Task: estimate the DFT (PBEsol) result for a 0.92-µm-thick GaP layer doped at 1 × 10¹⁵ cm⁻³.
Answer: energy relative to the constituent binaries 0.0 meV atom⁻¹

Q: What does VASP (PBEsol with hybrid band edges) give for SnO, doped with 10^17.65 cm⁻³ Tl, grown at 475 °C with anion share 1 (remark: an upper limit)?
A: The base-10 logarithm of the compensating charge per cubic centimeter is 12.

Task: estimate the DFT code (PBEsol) result for Si: the Si(001) surface with 2 Cl and 1 Si added, structure 09d2d5.
Answer: energy relative to the starting structure -0.09 eV

Task: estimate the r2SCAN+rVV10 result for Cs3Ag3I2Br4 (I-4m2, No. 119).
Answer: theoretical density 5.02 g cm⁻³, E_hull (compound itself excluded from the hull) 20 meV atom⁻¹ and cohesive energy Ec 2.90 eV per atom

Task: estimate the HSE (25% exact exchange in Si, 33% in Ge) defect energies with mass action result for germanium (dopant: gallium, concentration: 10^20.5 atoms/cm³, growth temperature: 800 °C).
Answer: log10 of the free hole concentration p in cm⁻³ 20.50

Task: estimate the HSE (32% exact exchange) result for the Se impurity in Al37Ga11N48 strained by −1%.
Answer: mixing energy with respect to the strain-free binaries 22 meV per cation

Q: What does DFT (r2SCAN) give for barylite-1O (BaBe2Si2O7)?
A: The theoretical density is 4.01 g cm⁻³, the E_hull (compound itself excluded from the hull) is -39 meV atom⁻¹ and the cohesive energy Ec is 6.40 eV per atom.
When BaBe2Si2O7 (barylite) is measured, the density is 4.027 g/cm³.

Q: What does PET-MAD, by classical dynamics give for Lu2Cu5Zn2S8 (Pm, No. 6) (element: Cu, temperature: 600, vacancies: 0)?
A: The Cu diffusion activation energy Ea (defect-free crystal, universal MLIP MD) is 0.30 eV.

Task: estimate the DFT (r2SCAN) result for CaNdNi2 (R3m, No. 160).
Answer: cell volume per atom 24.8 Å^3/atom

Q: What does our DFT code (LDA) give for Au on 1-plane BeTe on GaP(110)?
A: The electron barrier height is 1.81 eV, the work of separation per unit area is 1.62 J/m² and the Schottky barrier pinning factor (S) is 0.29.

Q: What does a learned potential, which relaxed it where DFT didn't give for PdCuPb (P6_3/mmc, No. 194)?
A: The MLIP equilibrium volume V0 is 17.09 Å^3/atom, the E_form (relaxed and evaluated with an ML potential) is -0.035 eV per atom and the E_hull (ML potential only, no DFT relaxation) is 166 meV atom⁻¹.

Task: estimate the DFT (r2SCAN) result for NdScTe3 (Cmcm, No. 63).
Answer: E_hull (compound itself excluded from the hull) 0 meV atom⁻¹ and DOS(EF) 0.02 per eV per atom

Task: estimate the DFT (r2SCAN) result for YPdGa (Pnma).
Answer: theoretical density 7.49 g cm⁻³, E_hull (compound itself excluded from the hull) -44 meV atom⁻¹, cohesive energy Ec 4.63 eV per atom and DOS(EF) 0.56 per eV per atom

Task: estimate the DFT (r2SCAN) result for Hg3O2Cl2 (P2_1/c, No. 14).
Answer: heat of formation -0.58 eV per atom

Task: estimate the r2SCAN+rVV10 result for CsErZnSe3 (Cmcm, No. 63).
Answer: cell volume per atom 29.1 Å^3/atom
Measurements on it find a volume of 29.45 Å³/atom (153 K, diffraction).

Task: estimate the PBE bands matched to HSE06, with golden-rule ionisation and PBE phonon scattering in an energy-diffusion equation result for a 1.6-µm-thick GeSi layer doped at 1 × 10¹⁵ cm⁻³.
Answer: field for a hole ionization rate of 10⁴ cm⁻¹ 0.285 MV/cm

Q: What does DFT (PBE) give for a +2% strained surface with H3CO–Si(CH2)–O–Si(O)(O)–F dimers?
A: The energy cost of strain and steric crowding is 1.13 eV per dimer and the ionization energy EI is 4.27 eV.

Q: What does DFT (r2SCAN) give for Ag2CrO2 (P-3m1, No. 164)?
A: The maximum magnetic moment on an individual atom is 2.30 μ_B, the net magnetization is 0.49 T, the Fermi-level spin polarization magnitude is 84 % and the E(lowest non-FM order) − E(FM) is 5 meV per magnetic atom.

Q: What does r2SCAN+rVV10 give for AlGe6VO16 (Pmmm, No. 47)?
A: The modulus of rigidity (G) is 143 GPa and the E-modulus is 361 GPa.

Task: estimate the DFT code (r2SCAN) result for InSe-based alloy (GaSe fraction: 10%, dopant: Cd, doping level: 10^17.6/cm³, growth temp.: 650 °C, anion share: 0.75).
Answer: log10 of the free hole concentration p in cm⁻³ 17.43, common logarithm of the solubility per cubic centimeter 18.14 and supersaturation (μ − μ_sat) -0.139 eV

Task: estimate the DFT (PBEsol) result for an interstitial hydrogen atom (H_i) in Sc2Co3Si5 (P4/mnc, No. 128).
Answer: E_bind (single H interstitial) -0.46 eV, ΔV_rel(H_i) 2.3 Å3 and ΔM_tot of the cell on adding one H atom 0.00 μ_B

Task: estimate the DFT code (r2SCAN) result for 10^16.8 cm⁻³ Zn-doped GaAs from growth at 760 °C and anion share 0.5 (remark: an upper limit).
Answer: base-10 logarithm of the compensating charge per cubic centimeter 12

Q: What does DFT (r2SCAN) give for Cs2PdPt2S4 (Fmmm, No. 69)?
A: The calculated band gap is 1.22 eV.

Task: estimate the DFT code (r2SCAN) result for AlN, doped with 10^16 cm⁻³ Mg, grown at 960 °C with anion share 1.
Answer: Fermi level at 300 K 0.282 eV, common logarithm of the solubility per cubic centimeter 17.91 and supersaturation (μ − μ_sat) -0.922 eV